Computed values

CuAlTi<sub>2</sub>O<sub>6</sub> (space group R3, rhombohedral), biaxially strained by -0.75% in the (0001) plane
functional: PBEsol
remark: doubtful
static dielectric constant κ: 27

κ-Al<sub>2</sub>O<sub>3</sub>, biaxially strained by +2% in the (001) plane, cell otherwise fixed
functional: PBEsol
remark: doubtful
harmonic mean of the directional hole effective masses: 1.453 m0

Fe4CoPt3 (space group I4/mmm), -1.2% biaxial strain in the (001) plane
functional: EAM (force field)
cell volume per atom: 12 Å³/atom

1T-SnSSe
functional: PBE+D3(BJ)
a: 3.754 Å
c lattice constant: 5.910 Å
mass density: 5.289 g/cm³
average nearest-neighbor distance: 2.643 Å
shortest center-to-vertex distance in the Se coordination polyhedron: 2.700 Å
distance from selenium to the furthest atom in its first coordination sphere: 2.700 Å

TiWRu<sub>2</sub> (space group P4/mmm, tetragonal), biaxially strained by -3% in the (001) plane
functional: PW91
theoretical band-gap energy: 0.0 eV

hcp Cu (space group P63/mmc), +2% biaxial strain in the (0001) plane
functional: PBE
N(E) within ~0.2 eV of E<sub>F</sub>: 0.326 states/eV per atom
average Fermi velocity: 9.851 10⁵ m/s
avg. in-plane stress (+ = tension): 4.694 GPa

Mn<sub>3</sub>Co<sub>3</sub>GaGe (space group P4mm, tetragonal), +2% uniaxial deformation along [001]
functional: PBE
N(E) within ~0.2 eV of E<sub>F</sub>: 0.864 states/eV per atom
spin polarisation near the Fermi level: 3.22 %
largest local spin magnetic moment μ<sub>spin</sub>: 2.157 μ_B

Cs<sub>4</sub>Mn<sub>2</sub>O<sub>5</sub> (space group Cm, monoclinic)
functional: PBE+U
a: 11.74 Å
b: 6.917 Å
c lattice constant: 8.471 Å
∠(a, c) of the conventional cell: 100.3 degrees

VTaO<sub>4</sub> (space group Cmc2<sub>1</sub>, orthorhombic)
functional: PBE+U
remark: doubtful
harmonic mean of the directional hole effective masses: 3.863 m0

WVC2 (space group Pmm2)
functional: PBE
N(E) within ~0.2 eV of E<sub>F</sub>: 0.751 states/eV per atom
average Fermi velocity: 2.899 10⁵ m/s

TiNbCl<sub>6</sub> (space group Fm-3m, cubic)
functional: PBEsol
cell volume per atom: 27 Å³/atom

Fe<sub>2</sub>NiNO (space group I4mm, tetragonal), biaxially strained by -0.8% in the (100) plane
functional: PBE
cell volume per atom: 10 Å³/atom

NaPF<sub>6</sub> (space group Fm-3m, cubic)
functional: rev-vdW-DF2
cell volume per atom: 15 Å³/atom
experiment: volume 13.79 Å³/atom (diffraction)

CsAgO (space group I4/mmm, tetragonal)
functional: SevenNet-0 (machine-learned potential)
heat of formation: -0.8 eV atom⁻¹

tetragonal MoGe<sub>2</sub>
functional: MS2
N(E) within ~0.2 eV of E<sub>F</sub>: 0.162 states/eV per atom
average Fermi velocity: 4.009 10⁵ m/s

InGaSe<sub>2</sub> (space group R3m, rhombohedral)
functional: PBE+D3(BJ)
a: 3.896 Å
c lattice constant: 24.39 Å
mass density: 5.323 g/cm³
average nearest-neighbor distance: 2.571 Å
shortest center-to-vertex distance in the Se coordination polyhedron: 2.515 Å
distance from selenium to the furthest atom in its first coordination sphere: 2.632 Å

Ba<sub>4</sub>CaO<sub>5</sub> (space group I4/mmm, tetragonal), biaxially strained by +1.6% in the (100) plane
functional: PET-OMat-S+D3(BJ) (machine-learned potential)
strain energy E<sub>s</sub>: 3.964 meV per atom
avg. in-plane stress (+ = tension): 1.899 GPa

Ta<sub>2</sub>ZrC<sub>3</sub> (space group I4/mmm, tetragonal)
functional: PBEsol
out-of-plane (c-axis) ρλ product: 8.832 10⁻¹⁶ Ω m²

TiSiO4 (space group Cmmm), +4.5% uniaxial strain along [001]
functional: PBEsol
remark: doubtful
static dielectric constant κ: 124
experiment: Ti0.5Si0.5O2 (alloy): static permittivity 23 (sol-gel film calcined at 600 C, 0.5 kHz to 13 MHz, approximate)

NbMoAs2 (space group Pmm2), +3% biaxial strain in the (010) plane, other dimensions held
functional: PBEsol
average nearest-neighbor distance: 2.607 Å
shortest center-to-vertex distance in the Mo coordination polyhedron: 2.599 Å
distance from molybdenum to the furthest atom in its first coordination sphere: 2.600 Å

InScN<sub>2</sub> (space group R3m, rhombohedral)
functional: rev-vdW-DF2
harmonic mean of the directional hole effective masses: 0.514 m0

PbGaSnH (space group P3m1, trigonal)
functional: PW91
remark: doubtful
N(E) within ~0.2 eV of E<sub>F</sub>: 0.174 states/eV per atom

RuCu9Al2 (space group P-3m1), at 2.5 GPa
functional: PBE
N(E) within ~0.4 eV of E<sub>F</sub>: 0.469 states/eV per atom

WNb (space group Pm-3m, cubic)
functional: LDA
N(E) within ~0.2 eV of E<sub>F</sub>: 0.528 states/eV per atom
average Fermi velocity: 8.960 10⁵ m/s